Calculations on Pd3Cu3Au2 [Cmmm] (+1% biaxial strain in the (001) plane) with DFT (r2SCAN) yield a computed band gap of 0.00 eV. With HSE12, we obtain for D1a WNi₄ (same cell size and shape as MnNi₄) a computed band gap of 0.00 eV. With DFT (PBEsol), we obtain for SrSb₄O₆Br₂ [I4/mmm] (+1.5% biaxial strain in (001), no Poisson relaxation) a computed band gap of 0.00 eV. Calculations on SrFeBi₂O₆ [R3] (+1% uniaxial strain parallel to [0001]) with B1WC (remark: doubtful: the step to a band edge, which was taken from another method's bands, may not hold here) yield a computed band gap of 0.58 eV. Calculations on K₄NaLiB₂P₄ [Cm] (under an applied pressure of 3 GPa) with hybrid DFT (HSE06) yield a computed band gap of 2.54 eV. With PBEsol+U, we obtain for PdCoO₂ delafossite (-2% uniaxial strain parallel to [0001]) a computed band gap of 0.00 eV. When unstrained PdCoO2 (delafossite, R-3m) is measured, the band gap is 0 eV (metallic, no gap). Calculations on Sc₂YAlN₄ [P4mm] with HLE17 yield a computed band gap of 0.52 eV. With hybrid DFT (HSE06), we obtain for CuAsSe [P21/m] a computed band gap of 0.00 eV. With r2SCANh, we obtain for C₄H₅BrN₂O [P1̄] (biaxially strained by -3% in the (001) plane) a computed band gap of 4.87 eV. With r2SCAN+rVV10, we obtain for FeCo₄Zn₅ [P4/mmm] a computed band gap of 0.00 eV. With DFT (r2SCAN), we obtain for Ag₇Cu [R3̄m] (-3% biaxial strain in (0001), no Poisson relaxation) a computed band gap of 0.00 eV. With vdW-DF3-opt1, we obtain for BaMoS₄ [I4₁/a] a computed band gap of 1.12 eV. Calculations on AlAg₂Cu₅ [C2/m] (same cell size and shape as AlNi₂Cu₅) with DFT (r2SCAN) yield a computed band gap of 0.00 eV. With GAM, we obtain for K₂AgCl [Cmcm] (+6.75% [001]/[100] shear strain) a computed band gap of 0.00 eV. Calculations on In₃Ga₄Sb₄As₃ [R3m] (biaxially strained by +1.2% in the (0001) plane) with hybrid DFT (HSE06) yield a computed band gap of 0.00 eV. With DFT (r2SCAN), we obtain for Mn₂Fe₂Pt₄Ni₅ [Cm] a computed band gap of 0.00 eV. Calculations on SrPt₂PbGe [P4/nmm] with hybrid DFT (HSE06) yield a computed band gap of 0.00 eV. With hybrid DFT (HSE06), we obtain for Mg₂RhAl₃ [R3̄m] (under an applied pressure of 15 GPa) a computed band gap of 0.00 eV. Calculations on AgCu [P4/mmm] (+2% uniaxial strain along [100], other dimensions held) with LAK yield a computed band gap of 0.00 eV. Calculations on PbHg3SeTe3 [Pmm2] with Hartree-Fock yield a computed band gap of 5.90 eV. Calculations on V3Se4Te2 [P3m1] (no spin) with r2SCAN-L yield a computed band gap of 0.00 eV. With DFT (LDA), we obtain for Be₃Mg₃SeTe₅ [P3m1] a computed band gap of 1.88 eV. Calculations on Fe2Co2Pd4As3P [Fmm2] (+3.6% shear strain between [010] and [001]) with hybrid DFT (HSE06) yield a computed band gap of 0.00 eV. Calculations on C₄H₅NO₃ [P2₁2₁2₁] (under an applied pressure of 4 GPa) with PBEsol+D3 yield a computed band gap of 3.99 eV. With SCAN0, we obtain for CsMg2Hg2As3 [Pmmm] a computed band gap of 1.22 eV. Calculations on Ba₃Mn₂O₅ [Immm] (same cell size and shape as Ba₃Cu₂O₅) with hybrid DFT (HSE06) yield a computed band gap of 0.00 eV. With GW (G₀W₀@HSE06), we obtain for K₄Na₂SbBi [P6̄m2] (-3.6% uniaxial deformation along [11̄00], cell otherwise fixed) a computed band gap of 0.91 eV. With HSEsol, we obtain for ordered Si₀.₅Ge₀.₄Sn₀.₁ [Imm2] a computed band gap of 0.53 eV. Calculations on Ti2W2C3 [R-3m] with r2SCAN+D3(BJ) yield a computed band gap of 0.00 eV. With r2SCAN+D3(BJ), we obtain for C₁₈H₈N₄Se₂ [C2/m] (under an applied pressure of 1 GPa) a computed band gap of 0.00 eV. Calculations on β′-TiCu₄ with hybrid DFT (HSE06) yield a computed band gap of 0.00 eV. Calculations on ordered MgSe₀.₅Te₀.₅ [Cm] (ordered variant in P3m1) with DD-RSH-CAM yield a computed band gap of 3.08 eV.